crystal	space group	case	theory	remark	result	measured
monoclinic Li₂PbGeTe₃Se	Cm	-	r2SCAN meta-GGA	-	volume per atom 29.9 A^3/atom	-
tetragonal CaAl₂Te₄	P4/nbm	-	DFT (PBEsol)	without LO-TO splitting	highest-frequency Γ mode without LO–TO splitting 363 1/cm	-
rhombohedral ordered CdS₀.₂Se₀.₆Te₀.₂	R3m	-	DFT (PBEsol)	-	volume per atom 28.5 A^3/atom	-
rutile-type chromium(IV) oxide	-	-	HSE06 hybrid DFT	not the ground state	magnetization M 0.00 μ_B/atom	saturation moment per atom 0.67 μB (rutile, 0 K)
orthorhombic KCuO	Cmcm	-	DFT (PBEsol)	-	volume per atom 21.0 A^3/atom	KCuO (I-4m2): volume 19.82 Å³/atom (diffraction)
Na3TeF	Pm-3m	-0.8% biaxial strain in the (001) plane	r2SCAN meta-GGA	-	volume per atom 20.1 A^3/atom	-
trigonal Zr₄Si₂CN	P3̄m1	-0.75% isotropic strain within the (0001) plane	MACE-MPA-0 (machine-learned potential)	without LO-TO splitting	highest-frequency Γ mode without LO–TO splitting 463 1/cm	-
monoclinic Bi₃SbSe₂Te₄	Pm	-	PBEsol+D3(BJ)	-	enthalpy of mixing ΔH_mix from the R3̄m end members Sb₂SeTe₂ and Bi₂SeTe₂ 1.717 meV per atom	-
tetragonal ScIr₃Al₂	P4/mmm	-	vdW-DF-C09	-	density of states within about 0.2 eV of the Fermi energy 0.267 states/eV per atom	-
hexagonal Ti₂RhPtGa₂	P6̄m2	+0.8% isotropic strain within the (0001) plane	SevenNet-l3i5 (machine-learned potential)	-	volume per atom 15.5 A^3/atom	-
tetragonal TiCoNiAl₃	I4/mmm	-	DFT (PBEsol)	-	enthalpy of mixing ΔH_mix from the P4/mmm end members TiNi₂Al₃ and TiCo₂Al₃ 17.32 meV per atom; Poisson's ratio (Hill) 0.275; polycrystalline longitudinal elastic wave velocity v_l 7.012 km s⁻¹; transverse acoustic velocity v_T in polycrystalline form 3.905 km s⁻¹; Debye characteristic temperature from elastic data 551.7 K	-
trigonal Co₂Zn₂Ge	P3̄m1	-	SevenNet-0 (machine-learned potential)	without LO-TO splitting	highest-frequency Γ mode without LO–TO splitting 246 1/cm	-
rhombohedral ordered Mg₀.₂Zn₀.₈O	R3̄m	-	DFT-LDA	-	E_form -2.04 eV/atom	-
tetragonal TaZnGaMg	I4̄m2	keeping the TaZnGaAl lattice	DFT (PBEsol)	-	density of states within about 0.2 eV of the Fermi energy 0.725 states/eV per atom; Fermi-surface average of v_F 3.588 10⁵ m/s; Drude ħω_p (rms average over x, y and z) 4.434 eV; ω_p (basal plane) 4.087 eV; free-carrier plasma energy in the c direction 5.058 eV; (ρλ)_avg over directions 11.04 10⁻¹⁶ Ω m²	-
tetragonal NbPd₆Sb	P4/mmm	-	PET-OMAD-S (machine-learned potential)	-	lowest zone-center optical phonon frequency (negative if imaginary) 85.14 1/cm	-
cubic CaSn₃Se₄	Pm3̄m	-	r2SCAN meta-GGA	-	maximum zone-centre vibrational frequency of the computational cell 173.6 1/cm	-